Computed values

1. LaKFr2I6 (space group Fm-3m): r2SCAN+rVV10 atomic volume 52.3 Å3/atom
2. PuPbTlBr6 (space group P-31c): r2SCAN+rVV10 atomic volume 37.8 Å3/atom
3. ZrAgKSe3 (space group Cmcm): r2SCAN+rVV10 atomic volume 25.0 Å3/atom
4. Rb3SbS3 (space group P213): r2SCAN+rVV10 atomic volume 33.3 Å3/atom
5. Zn3Sc2Si (space group Fmmm): r2SCAN atomic volume 16.8 Å3/atom
6. NpZn2RbCl8 (space group R-3): r2SCAN+rVV10 atomic volume 27.0 Å3/atom
7. Cu3RaO4 (space group Cmmm): r2SCAN+U atomic volume 15.8 Å3/atom
8. Rh2HfMg (space group Fm-3m): r2SCAN atomic volume 15.8 Å3/atom
9. AlAg5 (space group P2/m): r2SCAN atomic volume 16.9 Å3/atom
10. Zn8Ni4Hf (space group I4/mmm): r2SCAN atomic volume 13.2 Å3/atom
11. CuCm3SnS7 (space group P63): r2SCAN atomic volume 22.3 Å3/atom
12. C10H5F3N4S (space group P-1): r2SCAN+rVV10 atomic volume 10.7 Å3/atom [expt.: volume = 11.54 Å³/atom (293 K, diffraction)]